With DFT-r2SCAN, we obtain for GeSn (Pmna) a near-Fermi-level density of states (DOS, window half-width ≈ 0.2 eV) of 0.068 states/eV per atom.
With r2SCAN+rVV10, we obtain for D019 WIr3 (P63/mmc) a V/N of 14.3 Å^3/atom. In the lab, it shows a volume of 14.35 Å³/atom (diffraction).
With DFT-r2SCAN, we obtain for Ga2SiSe (I-42d) (-0.5% biaxial strain in the (100) plane) a c-axis length of 11.43 angstrom, a crystal density of 4.444 g cm⁻³, a mean nearest-neighbour distance of 2.423 angstrom, a distance from silicon to the closest atom in its first coordination shell of 2.380 angstrom, a longest Si–neighbour distance in the first coordination sphere of 2.381 angstrom and a lattice strain perpendicular to the (100) planes of 0.476 %.
Calculations on CaMgIn2I6 (Pm, no. 6) with DFT (LDA) yield a directionally averaged hole effective mass (harmonic mean) of 0.538 m₀.
Calculations on Ga4Al3PAs6 (R3m) with DFT-r2SCAN yield a V/N of 22.5 Å^3/atom.
With DFT-r2SCAN, we obtain for LiMoOsAl (F-43m) (+2.4% biaxial strain in the (001) plane) a near-Fermi-level density of states (DOS, window half-width ≈ 0.2 eV) of 0.096 states/eV per atom, an E_strain of 13.45 meV atom⁻¹ and an average in-plane stress (tensile positive) of 6.458 GPa.
With MACE-MPA-0 (machine-learned potential), we obtain for Sc3GeO (Pm-3m) (remark: without LO-TO splitting) a highest phonon wavenumber at q = 0 (without LO–TO splitting) of 406 1/cm.
With DFT-PBEsol, we obtain for Y3LiAl2 (P4/mmm, no. 123) a calculated E_gap of 0.00 eV.
Calculations on GaSc3N3As (P3m1) with SCAN yield a V/N of 16.2 Å^3/atom.
With HSEsol, we obtain for Cu3Au-type PtNi3 (ε_biax = +2% in the (110) plane) (remark: doubtful: the cells may be in different spin or electronic states, so their differences needn't come from the stated change) a near-Fermi-level density of states (DOS, window half-width ≈ 0.2 eV) of 0.336 states/eV per atom, a spin polarisation in the vicinity of the Fermi level of -56.46 %, a highest spin magnetic moment among all atomic sites of 1.147 Bohr magnetons, an E_strain of -72.63 meV atom⁻¹ and an average in-plane stress (tensile positive) of 5.007 GPa.
With DFT-r2SCAN, we obtain for SrTiO3 (Pnma, no. 62) (cell parameters taken from CaTiO3) an average electronic part of the relative permittivity of 5.569 and a long-wavelength refractive index n∞ averaged over polarisation directions of 2.360. When unstrained SrTiO3 (Pm-3m) is measured, the refractive index is 2.49 (average index, visible). When unstrained SrTiO3 (perovskite, Pm-3m) is measured, the electronic permittivity is 5.2.
Calculations on SrCu2SiS3Se (P1, no. 1) (ε_biax = -0.8% in the (001) plane) with DFT-r2SCAN yield a V/N of 21.1 Å^3/atom.
With DFT-PBEsol, we obtain for ordered Sn1.5Si1.5C (P3m1, no. 156) a near-Fermi-level density of states (DOS, window half-width ≈ 0.2 eV) of 0.322 states/eV per atom.
Calculations on CsNaSe (P4/nmm, no. 129) with mBJ yield a calculated E_gap of 3.92 eV.
Calculations on HgTe (F-43m, no. 216) with DFT-r2SCAN yield a crystal density of 7.673 g cm⁻³, a mean nearest-neighbour distance of 2.847 angstrom, a lattice constant a of 6.574 angstrom and an average distance from Hg to its 4 nearest neighbors of 2.847 angstrom. When HgTe (F-43m) is measured, the density is 8.0855 g/cm³ (sphalerite, 298 K, X-ray density) and a = 6.46 Å (coloradoite, cubic).
Calculations on L12 Pt3Mg with DFT-PBEsol yield a V/N of 14.9 Å^3/atom. As measured, Pt3Mg (P4/mmm) has a volume of 14.00 Å³/atom (diffraction).